Computed values

## GaAl5As6 in Pmm2, +1.2% biaxial strain parallel to (001)
GFN1-xTB (tight binding) results
volume: 22.2 Å³/atom

## B2NAs in Cm
r²SCAN results
volume: 10.2 Å³/atom

## Pd2AuAgSn4 in P-3m1, uniaxially strained by +1.5% along [0001]
PET-OMat-S (machine-learned potential) results
volume: 22.3 Å³/atom

## Nb3NiO8 in Cm
MACE-MPA-0 (machine-learned potential) results
volume: 13.8 Å³/atom

## Ag7Cu3 in C2/m, at 8 GPa
HSE results
volume: 15.0 Å³/atom

## K3Ag3SbAs in R3m, at 4.5 GPa
rVV10 results
volume: 25.9 Å³/atom

## NpAlGa in P6/mmm, P6/mmm order with 40% unlike pairs
DFT-LDA results
volume: 17.3 Å³/atom

## BaMgNi5P2 in P4/mmm
GGA-PBEsol results
volume: 15.2 Å³/atom

## C4H6N2Te3 in P21/c
HSE06+D3 results
volume: 16.4 Å³/atom

## ScSiO in R-3m
r²SCAN results
volume: 14.7 Å³/atom

## Ge2Bi2Te5 in Cm
GGA-PBEsol results
volume: 31.1 Å³/atom

## PtFe15 in Pm-3m
GGA-PBEsol results
volume: 11.5 Å³/atom

## tetragonal calcium titanium trioxide, -3% biaxial strain parallel to (001)
PET-OMat-S (machine-learned potential) results
volume: 11.0 Å³/atom
lab value: unstrained CaTiO3 (I4/mcm): volume 11.76 Å³/atom (298 K, diffraction)

## ordered Sn0.375Ge0.3125Si0.3125 in P3m1, -1% biaxial strain parallel to (0001)
SOGGA results
volume: 25.3 Å³/atom

## Cd4In2AsPN8 in Pm
PET-OMat-S (machine-learned potential) results
volume: 14.4 Å³/atom

## Rb2PuO2Cl4 in C2/m, +2.4% biaxial strain parallel to (001)
r²SCAN results
volume: 27.8 Å³/atom
lab value: unstrained Rb2PuO2Cl4 (C2/m): volume 26.12 Å³/atom (100 K, diffraction)

## NbFeIrNi in Pmmm, -4.5% biaxial strain parallel to (001)
GGA-PBEsol results
volume: 12.3 Å³/atom

## V2WMoS8 in Imm2
rev-vdW-DF2 results
volume: 17.5 Å³/atom

## bcc elemental antimony
r²SCAN+SOC results
volume: 26.9 Å³/atom
lab value: Sb (R-3m): volume 29.96 Å³/atom (4 K, diffraction)

## gallium monosulfide in Fm-3m
PET-MAD-S 1.6 (machine-learned potential) results
volume: 17.6 Å³/atom
lab value: GaS (P63/mmc): volume 21.57 Å³/atom (diffraction)

## InB3P3As in Cm, -1% biaxial strain in the (001) plane
r²SCAN results
volume: 15.3 Å³/atom

## rhombohedral cadmium metatitanate, at 8 GPa
r²SCAN results
volume: 11.4 Å³/atom
lab value: CdTiO3 (R-3) at ambient pressure: volume 11.85 Å³/atom (diffraction)

## Zr5Al3 in I4/mcm
GGA-PBEsol results
volume: 20.0 Å³/atom

## 1T-PdSe2 in P-3m1
HSE12s results
volume: 20.2 Å³/atom
lab value: PdSe2 (Pbca): volume 21.20 Å³/atom (diffraction)

## C2N4O4Se3 in C2/c
r²SCAN+D3(BJ)-ATM results
volume: 16.1 Å³/atom

## ZrPt6Ag in P4/mmm, +1.2% biaxial strain parallel to (001)
EAM (force field) results
volume: 16.2 Å³/atom

## MnAu6Ag2 in C2/m, +2.4% biaxial strain parallel to (100)
r²SCAN results
volume: 17.6 Å³/atom

## VSn in P213
GGA-PBEsol results
volume: 17.3 Å³/atom

## W2Ru5Ni in Amm2
r²SCAN+rVV10 results
volume: 13.6 Å³/atom

## Co3RuAg6Cu6 in Pm, uniaxially strained by +1% along [100]
r²SCAN results
volume: 13.9 Å³/atom

## Hf2AlO in P63/mmc
WC results
volume: 15.3 Å³/atom

## TaMo in C2/m
PET-OMAD-S (machine-learned potential) results
volume: 16.4 Å³/atom